GeZrO4 (space group Cmmm) / MACE-MPA-0 (machine-learned potential) / V/N: 12 Å³/atom [expt.: GeZrO4 (I41/a): volume 10.41 Å³/atom (diffraction)]
Au₂Pb (space group I4₁/amd) / PBE / V/N: 22 Å³/atom [expt.: Au2Pb (Fd-3m): volume 20.75 Å³/atom (diffraction)]
tetrapalladium sulfide (Pd₄S) (space group P4̄2₁c) / CHGNet 0.3.0 (machine-learned potential) / V/N: 15 Å³/atom
ordered BaSi₁.₂₅Ge₀.₇₅ (space group C2) / PBEsol / V/N: 26 Å³/atom